DFT results

In experiments on Hf3N4 (cubic (c-Hf3N4), I-43d), the density is 13.06 g/cm³. We ran r²SCAN on Hf3N4 in C2/m (no spin) and found that its density is 10.69 g/cm³ and its cohesive energy is 7.34 eV/atom.
When a GeSn(102) slab in Pmma, orthorhombic is calculated with r²SCAN, the work function is 4.4 eV.
We ran r²SCAN on BLiO₄Si in R3, rhombohedral and found that its density is 2.82 g/cm³, its energy above competing phases is 28 meV/atom and its cohesive energy is 6.14 eV/atom.
We ran r²SCAN on Co₁₂PtRh₃ in Im-3m, cubic and found that its bulk modulus is 209 GPa.
We ran r2SCAN+U on Cr2SiO4 in P42/mcm and found that its computed band gap is 2.6 eV.
We ran r2SCAN+rVV10 on Re2RuZn2P3 in Pmc21 and found that its density is 10.40 g/cm³, its energy above competing phases is 176 meV/atom, its cohesive energy is 4.81 eV/atom and its states at Fermi level is 0.43 per eV per atom.
As measured, MnSc2Se4 (Fd-3m) has a saturation moment per atom of 0.6786 μB (single crystal, in a saturating field, 0.5 K, pulsed-field magnetization to 23 T). When MnSc₂Se₄ in C2/m, monoclinic is calculated with r2SCAN+rVV10, the magnetic moment is 0.0 μB per atom.
We ran r²SCAN on the (001) surface of Li2O in Pnma and found that its ionization energy is 4.0 eV.
We ran r²SCAN on Ni5AlP in P4/mmm and found that its formation energy is -0.5 eV per atom.
We ran r2SCAN+rVV10 on Bi₂NiS₅ in P-1, triclinic and found that its density is 5.87 g/cm³, its energy above competing phases is 80 meV/atom, its cohesive energy is 3.55 eV/atom and its states at Fermi level is 0.08 per eV per atom.
We ran r2SCAN+rVV10 on InSe₂Y in R-3m, rhombohedral (remark: the crystal is unstable) and found that its energy to give off solid Se is 1.04 eV per Se atom.
When Sc2Te in P63/mmc is calculated with r2SCAN+rVV10, the magnetic moment is 0.0 μB per atom.
When a PtSe(103) slab in P4₂/mmc, tetragonal is calculated with r²SCAN (remark: perhaps lowered by a distortion), the surface energy is 0.9 J/m².
We ran r2SCAN+rVV10 on Bi₂Ge₂Hg in Pm, monoclinic and found that its formation energy is 0.0 eV per atom.
We ran HSE06 on 2H-YCuO2 in P63/mmc and found that its computed least direct gap is 4.06 eV.
We ran r2SCAN+rVV10 on FePdSnGeS4 in Pc and found that its density is 5.65 g/cm³, its energy above competing phases is 73 meV/atom and its cohesive energy is 4.11 eV/atom.
When MoN₄W in F-43m, cubic is calculated with r²SCAN, the formation energy is -0.2 eV per atom.
When O₆Ru₂W in P2₁/c, monoclinic is calculated with r²SCAN, the energy above competing phases is 26 meV/atom and the states at Fermi level is 0.34 per eV per atom.
We ran r²SCAN on Ge₃SrW₅ in Pmm2, orthorhombic and found that its magnetic moment is 0.0 μB per atom.
We ran r²SCAN on Fe₉ThTi₂ in R-3m, rhombohedral and found that its largest atomic moment is 2.61 μB, its magnetisation is 1.22 T and its size of the spin polarisation at Fermi level is 34 %.
We ran r²SCAN on InNb₂Sn in Pm, monoclinic and found that its volume is 22 Å³ per atom.
We ran r²SCAN on Ta2Ir5Si in I4/mmm and found that its formation energy is -0.7 eV per atom.
When Au2GaSi2 in R-3m (no spin) is calculated with r²SCAN, the formation energy is 0.1 eV per atom.
We ran the RPA on formation and cohesion (on r2SCAN's orbitals) on CSTi₂ MAX phase (remark: from hcp Ti) and found that its formation energy by the RPA is -1.37 eV per atom.